* (110)-oriented tetragonal NbNO surface [I41md, tetragonal], film 7.0 angstroms in thickness: PBE surface energy 1.33 J/m²
* (001)-oriented rock-salt NaF surface, film 6.8 angstroms in thickness: PBE ionization potential 6.77 eV
* WMoSTe3 [Pmc21], sheet, 1 layer: HSE06@PBE calculated smallest direct gap 1.648 eV
* (11-20)-oriented rhombohedral Ca2N surface [R-3m, rhombohedral], film 3.6 angstroms in thickness: LDA (remark: doubtful) work function 2.19 eV [lab value: Ca2N (R-3m): work function = 2.6 eV (photoemission)]